Q: What does M06-SX give for MgPb<sub>2</sub>S<sub>5</sub>Sn<sub>2</sub> (Imm2, orthorhombic)?
A: The calculated band gap is 0.4 eV.

Task: estimate the DFT-HSE06 result for NaORb (R-3m, rhombohedral).
Answer: conduction-band effective mass 0.50 m0

Task: estimate the DFT-HSE06 result for Ag<sub>2</sub>Sc<sub>3</sub>Zn (P4/mmm, tetragonal).
Answer: softest optical mode frequency at q = 0 (negative if unstable) 81.95 1/cm

Q: What does DFT-r2SCAN give for NiAs-type niobium(II) sulfide?
A: The volume is 16 A^3/atom.
As measured, it has a volume of 15.42 Å³/atom (diffraction).

Q: What does r2SCAN+rVV10 give for GeMg<sub>2</sub>P<sub>4</sub>Sn (I-4, tetragonal) (remark: doubtful: it includes the strain energy of another functional's geometry)?
A: The mixing enthalpy with respect to I-42d MgGeP<sub>2</sub> and I-42d MgSnP<sub>2</sub> is 4.537 meV atom⁻¹.

Q: What does AM05 give for CuMoTi (P4/nmm, tetragonal) (-0.75% (100) biaxial strain)?
A: The DOS near E<sub>F</sub> (about ±0.2 eV) is 0.537 states/eV per atom.

Q: What does TASK give for Ag<sub>3</sub>CrSe<sub>4</sub> (P-43m, cubic)?
A: The net spin moment is 0.1 μ_B/atom.

Task: estimate the DFT-PBEsol result for ZrSrO2S (P4mm, tetragonal).
Answer: Debye temperature from elastic constants 380.2 K

Q: What does optB88-vdW give for SrAuCuSi2 (I-4m2) (-0.8% uniaxial strain along [001])?
A: The DOS near E<sub>F</sub> (about ±0.2 eV) is 0.320 states/eV per atom, the total energy per atom referenced to zero strain is 0.433 meV atom⁻¹ and the σ<sub>uniaxial</sub> (tensile > 0) is -0.880 GPa.

Q: What does SG4 give for Ag<sub>2</sub>HgSSnTe<sub>3</sub> (Cm, monoclinic)?
A: The volume is 30 A^3/atom.

Q: What does HSE12s+SOC give for Mo<sub>5</sub>V<sub>3</sub> (P4/mmm, tetragonal) (external pressure of 4 GPa) (remark: doubtful: the average over energy may be far from the value at the Fermi level itself, and can even change the other way)?
A: The DOS near E<sub>F</sub> (about ±0.2 eV) is 0.469 states/eV per atom.

Q: What does DFT (LDA) give for CoCuGe<sub>2</sub>Hf<sub>2</sub> (P3m1, trigonal)?
A: The volume is 15 A^3/atom.

Q: What does DFT (LDA) give for Ca<sub>3</sub>GaO (Pm-3m, cubic)?
A: The DOS near E<sub>F</sub> (about ±0.2 eV) is 0.788 states/eV per atom.

Task: estimate the PET-OMat-S (machine-learned potential) result for CuGeTa (P6<sub>3</sub>/mmc, hexagonal).
Answer: G<sub>H</sub> 54.53 GPa, Young's modulus (Voigt–Reuss–Hill average) 146.6 GPa, elastic constant C<sub>11</sub> 213.6 GPa, elastic constant C<sub>12</sub> 124.5 GPa, elastic constant C<sub>13</sub> 133.5 GPa and elastic constant C<sub>33</sub> 202.9 GPa

Task: estimate the MGGAC result for CuGa<sub>2</sub>Ir<sub>2</sub>Ti<sub>2</sub>V (P-4m2, tetragonal).
Answer: net spin moment 0.3 μ_B/atom

Task: estimate the DFT-HSE06 result for D019 Ir<sub>3</sub>W.
Answer: calculated band gap 0.0 eV